PBE gives monoclinic InGa$_5$As$_2$PSb$_3$ (Cm) a volume per atom of 27.2 Å³ per atom.
PBE gives trigonal FeGa$_2$F$_9$ (P$\bar{3}$m1) a volume per atom of 14.3 Å³ per atom.
rev-vdW-DF2 predicts that delta-GaSe (P63mc) has a volume per atom of 24.8 Å³ per atom. As measured, it has a volume of 24.41 Å³/atom (diffraction).
PBE gives orthorhombic Ti$_2$PtPdSi$_2$ (Pmn2$_1$) a volume per atom of 15.0 Å³ per atom.